Computed values

r²SCAN predicts that ordered SnS₀.₄Se₀.₄Te₀.₂ (space group R3m, rhombohedral) has a calculated band gap of 0.28 eV. PBEsol+DMFT gives CuCa₂O₃ (space group Immm, orthorhombic) a calculated band gap of 1.17 eV. When it is measured, the band gap is 1.7 eV (electron spectroscopy). HSE gives Ga₃PNSb (space group Cm, monoclinic) a calculated band gap of 0.00 eV. r2SCAN+SOC predicts that Zn5S4Te (space group R3m) (at 3 GPa) has a calculated band gap of 0.50 eV. r2SCANh gives ordered HgS₀.₂₅Se₀.₅Te₀.₂₅ (space group R3m, rhombohedral) a calculated band gap of 0.00 eV. mBEEF predicts that ordered AlTe₀.₅Se₀.₅ (space group R3m, rhombohedral) has a calculated band gap of 1.59 eV. TPSS gives Cu₄AgZr (space group F4̄3m, cubic) a calculated band gap of 0.00 eV. HSE06+D3(BJ) predicts that Pt₂ZrSSe₅ (space group P3m1, trigonal) (+2.25% [0001] uniaxial strain) has a calculated band gap of 0.00 eV. r2SCAN+SOC gives InRhHf₄ (space group P4/mmm, tetragonal) a calculated band gap of 0.00 eV. HSE12 gives Hg₃BeTeS₃ (space group R3m, rhombohedral) a calculated band gap of 1.50 eV. HSE12 predicts that MgCdS2 (space group R3m) (at 6 GPa) has a calculated band gap of 3.55 eV. HSE gives O3-CoNaO₂ (space group R3̄m, rhombohedral) a calculated band gap of 4.09 eV.